At the PBEsol+DMFT level, TiIrSi (space group Pnma) (under 5 GPa pressure) shows a largest local d moment surviving at long times in the paramagnet of 0.161 μB, a highest instantaneous on-site magnetic moment of the d electrons of 1.603 μB and a mass enhancement m*/m of 1.136.
In the lab, unstrained SnS (orthorhombic (GeS-type, Pnma)) shows a band gap of 1.16 eV (single crystal, 20 K, x-polarised optical absorption). According to optB88-vdW, SnS (space group P21/m) (+1% biaxial strain in the (001) plane) has a calculated electronic band gap of 0.49 eV.